HSE06, on the structure from r²SCAN predicts that trigonal zinc titanium nitride (space group No. 156) has an electronic contribution to the relative permittivity at the HSE06 level of 8.96. Experiment gives CeN (Fm-3m) a volume of 15.73 Å³/atom (diffraction). DFT-PBEsol gives CeN (space group Fm-3m) a volume of 16 A^3/atom. When K4CdAs2 (R-3m) is measured, the volume is 38.42 Å³/atom (diffraction). r²SCAN+rVV10 predicts that rhombohedral potassium cadmium arsenide (K₄CdAs₂) (space group No. 166) has a volume of 38 A^3/atom. rev-vdW-DF2 predicts that ThBeC (space group Cmcm) has a calculated band-gap energy of 0.0 eV. rev-vdW-DF2 gives hexagonal sodium niobium sulfide (NaNbS₂) (space group No. 194) a density of 4.21 g/cm³ and an energy relative to the most stable decomposition products of -70 meV per atom. DFT-r2SCAN predicts that hexagonal NaAg₃SeS (space group No. 187) has a net magnetization of 0.0 μ_B/atom. r²SCAN+U gives LiCr2F6 (space group C2/c) a density of 3.74 g/cm³ and an energy relative to the most stable decomposition products of -1 meV per atom. DFT-r2SCAN gives monoclinic sodium nickel platinum phosphide (Na₄NiPtP₄) (space group No. 12) a formation enthalpy of -0.6 eV/atom. r²SCAN+U gives monoclinic sodium vanadium oxide (Na₂V₃O₅) (space group No. 8) a volume of 10 A^3/atom. DFT-PBE predicts that Zr4NbGa3 (space group I4/mcm) has a density of 7.14 g/cm³, an energy relative to the most stable decomposition products of 2 meV per atom, a cohesive energy per atom of 5.46 eV/atom and a DOS(E_F) of 1.13 per eV per atom. Measurements on UO2(OH)2 (ε, monoclinic) find a density of 5.56 g/cm³ (X-ray density, X-ray powder diffraction). r²SCAN+rVV10 predicts that rhombohedral uranyl hydroxide (space group No. 166) has a density of 6.59 g/cm³ and a cohesive energy per atom of 5.47 eV/atom. r²SCANh predicts that orthorhombic copper iridium sulfide (CuIrS₃) (space group No. 36) has a formation enthalpy of -0.5 eV/atom. DFT-HSE06 gives Ga2SeS (space group P63mc) a calculated smallest direct gap of 2.36 eV. DFT-PBE predicts that cubic Rb₂HoIO₆ (space group No. 225) has a density of 6.28 g/cm³ and an energy relative to the most stable decomposition products of 15 meV per atom. As measured, Pd2Si (P-62m) has a volume of 13.94 Å³/atom (diffraction). DFT-PBE gives hexagonal palladium silicide (space group No. 189) a volume of 14 A^3/atom. DFT-r2SCAN gives tetragonal titanium iron phosphide (TiFe₂P₂) (space group No. 139) a formation enthalpy of -0.6 eV/atom. DFT-r2SCAN predicts that triclinic sodium tantalum sulfide (Na₈Ta₂S₉) (space group No. 2) has a net magnetization of 0.0 μ_B/atom. r²SCAN+U+rVV10 predicts that cubic silver manganese chloride (Ag₂MnCl₄) (space group No. 227) has a volume of 23 A^3/atom. DFT-r2SCAN gives triclinic cesium potassium arsenide (CsK₂As₇) (space group No. 2) a net magnetization of 0.0 μ_B/atom. DFT-r2SCAN gives orthorhombic barium gold phosphide (BaAu₂P₄) (space group No. 70) a formation enthalpy of -0.6 eV/atom. r²SCAN+rVV10 gives monoclinic PbSiSe₃ (space group No. 14) a volume of 28 A^3/atom. DFT-r2SCAN predicts that LiThMnSi2 (space group P42/mmc) has a density of 6.48 g/cm³, an energy relative to the most stable decomposition products of -5 meV per atom, a cohesive energy per atom of 4.59 eV/atom and a DOS(E_F) of 0.28 per eV per atom. DFT-r2SCAN predicts that Cu2AuZn (space group P4/nmm) has a formation enthalpy of -0.1 eV/atom. DFT-r2SCAN predicts that V2Be3B (space group Cmcm) has a largest atom-resolved magnetic moment of 0.09 Bohr magnetons, a J_s of 0.05 T and a modulus of the electron spin polarization P(E_F) of 16 %. r²SCAN+rVV10 predicts that NeTl2Ca3O4 (space group P-3m1) has an incompressibility of 32 GPa. DFT-HSE06 predicts that triclinic Ba₄TiSi₃O₁₂ (space group No. 1) has a calculated band-gap energy of 5.8 eV. r²SCAN+rVV10 gives monoclinic AgB₃O₅ (space group No. 5) a volume of 10 A^3/atom. r²SCAN+rVV10 predicts that rhombohedral potassium hexaiodotellurate (space group No. 148) has a net magnetization of 0.0 μ_B/atom. DFT-r2SCAN predicts that hexagonal nickel lead antimonide (Ni₂PbSb) (space group No. 187) has a density of 10.37 g/cm³, an energy relative to the most stable decomposition products of 25 meV per atom, a cohesive energy per atom of 3.77 eV/atom and a DOS(E_F) of 0.59 per eV per atom. Experiment gives RhS2 (Pa-3) a volume of 14.40 Å³/atom (diffraction). DFT-PBE predicts that cubic rhodium disulfide (space group No. 205) has a volume of 16 A^3/atom. DFT-HSE06 predicts that monoclinic barium pyrosulfate (space group No. 9) has a net magnetization of 0.0 μ_B/atom. In the lab, NiO(OH) (β) shows a density of 4.62 g/cm³ (powder, X-ray diffraction). r²SCAN+U+rVV10 predicts that orthorhombic nickel oxyhydroxide (space group No. 31) has a density of 5.20 g/cm³ and a DOS(E_F) of 0.184 per eV per atom.